Compound  Space group  Theory  Volume [Å³/atom]  measured
La$_2$GeS$_5$  Pbam, No. 55  r²SCAN+rVV10  21.6  La2GeS5 (P21/c): volume = 23.47 Å³/atom (diffraction)
RuCo2Ag  P3m1  SevenNet-0 (machine-learned potential)  13.5  -
IrAsTe  P213  HSE06  19.5  -
Pb$_3$Sn$_5$Ca$_4$Eu$_2$  C2, No. 5  MACE-MPA-0 (machine-learned potential)  32.3  -